First-principles data

Within PET-OMAD-S (machine-learned potential), Ge$_5$CdSe$_4$Te$_2$ (Pmm2, No. 25) (remark: without LO-TO splitting) is found to have an ω$_{max}$(Γ) of 144 1/cm.
GaCu$_6$Pt (P$\bar{6}$m2, No. 187) was studied in PET-OMat-S (machine-learned potential), where its compression modulus equals 144 GPa.
Within sX-LDA, PdSrP$_6$ (C2/m, No. 12) is found to have a mean atomic volume of 20.2 Å³/atom.
Within r2SCAN0, ordered Mg$_{0.25}$Zn$_{0.75}$Se$_{0.5}$Te$_{0.5}$ (Cmm2, No. 35) is found to have a computed band-gap energy of 2.99 eV.
Within HSE06, InV$_2$N (P6$_3$/mmc, No. 194) (same cell size and shape as Ti$_2$InN) is found to have a N(E) within ~0.2 eV of E$_F$ of 0.607 states/eV per atom.
Zn3PdGa3Sn2 (P-62m) was studied in mBEEF (remark: doubtful: it includes the strain energy of another functional's geometry), where its heat of formation equals -0.05 eV per atom.
Within PBEsol, Hf6NO (R-3) (at 1.5 GPa) is found to have a computed band-gap energy of 0.00 eV.
Rh2Pt3Cu2 (R3m) (at 8 GPa) was studied in r²SCAN, where its cell parameter a equals 2.694 angstrom, its lattice parameter c equals 45.25 angstrom, its crystallographic density D$_x$ equals 16.08 g/cm^3, its mean nearest-neighbour distance equals 2.595 angstrom, its shortest Rh nearest-neighbour distance equals 2.570 angstrom and its longest Rh bond length in the first coordination shell equals 2.721 angstrom.
HfLu$_2$SrO$_6$ (R$\bar{3}$, No. 148) (biaxially strained by -2% in the (0001) plane) was studied in PET-OMat-S (machine-learned potential), where its strain energy per atom equals 11.38 meV per atom and its average in-plane normal stress (+ tensile, − compressive) equals -6.152 GPa.
C15 NbCr2 (Fd-3m) (-1% uniaxial strain along [110]) was studied in LDA, where its N(E) within ~0.2 eV of E$_F$ equals 1.222 states/eV per atom.
NiAs-type VS (P6$_3$/mmc, No. 194) (under 5 GPa pressure) was studied in r²SCAN, where its mean atomic volume equals 12.9 Å³/atom. As measured, VS (P63/mmc) at ambient pressure has a volume of 14.21 Å³/atom (diffraction).
Al$_5$Ti$_4$Cu (P4/mmm, No. 123) (shear strain of +0.75% between the [001] and [110] directions) was studied in LDA, where its computed band-gap energy equals 0.00 eV.
ZrS (P4/nmm, No. 129) (+2% strain along [100], no Poisson relaxation) was studied in r²SCAN, where its N(E) within ~0.2 eV of E$_F$ equals 0.659 states/eV per atom, its average electron speed at the Fermi level equals 4.768 10⁵ m/s, its strain energy per atom equals 4.450 meV per atom and its uniaxial stress σ (positive in tension) equals 3.979 GPa.
AuNaO$_2$ (Cmcm, No. 63) ([010] axis strained uniaxially by +3%) was studied in PBEsol, where its cell parameter a equals 3.547 angstrom, its lattice parameter b equals 11.56 angstrom, its lattice parameter c equals 5.855 angstrom, its crystallographic density D$_x$ equals 6.970 g/cm^3, its mean nearest-neighbour distance equals 2.113 angstrom and its shortest Au nearest-neighbour distance equals 2.005 angstrom.
PbCsI$_3$ (Cmcm, No. 63) (biaxially strained by +1.6% in the (001) plane) was studied in B3LYP, where its computed direct band gap equals 3.510 eV and its median optical transition energy E$_{med}$ equals 5.940 eV.
Within rVV10, C$_{24}$H$_{16}$N$_2$ (P2$_1$/c, No. 14) (remark: doubtful: the cell isn't fully relaxed) is found to have an electron effective mass m* of 3.69 m0.
Mn6CN2 (P-31m) was studied in HSE06, where its magnetization M equals 2.89 μB/atom.
Within PET-OMat-S (machine-learned potential), Mg$_2$SnPbSe$_4$ (R3m, No. 160) is found to have a heat of formation of -0.83 eV per atom.
Ir$_4$RhHf$_5$ (P4/mmm, No. 123) was studied in MACE-MPA-0 (machine-learned potential), where its mean atomic volume equals 17.5 Å³/atom.
CuAu-ordered InCuS$_2$ (biaxially strained by -1.6% in the (001) plane) was studied in PBE0, where its computed direct band gap equals 1.307 eV and its median optical transition energy E$_{med}$ equals 6.078 eV. As measured, unstrained InCuS2 (I-42d) has a band gap of 1.5 eV (optical absorption and thermoreflectance).
C$_6$H$_{18}$Cr$_2$N$_{12}$ (R$\bar{3}$, No. 148) (under 2 GPa pressure) was studied in rVV10, where its magnetization M equals 0.16 μB/atom.
Within HSE06+BSE, Ta2O5 (C2/m) is found to have a binding energy of the lowest Q = 0 exciton of 0.709 eV, an E$_{opt}$ (first bright exciton) of 4.039 eV and an index of refraction n at a wavelength of 589 nm accounting for electron-hole attraction of 2.092. Experiment gives Ta2O5 (phase not stated) a refractive index of 2.24 (single crystal, at 514.5 nm).
Within HSE06@PBE, a sheet of PbI2 (+1% biaxial strain in its plane) is found to have a computed direct band gap of 3.543 eV.
V2AuAl (I4/mmm) was studied in LDA (remark: doubtful), where its average electron speed at the Fermi level equals 3.301 10⁵ m/s.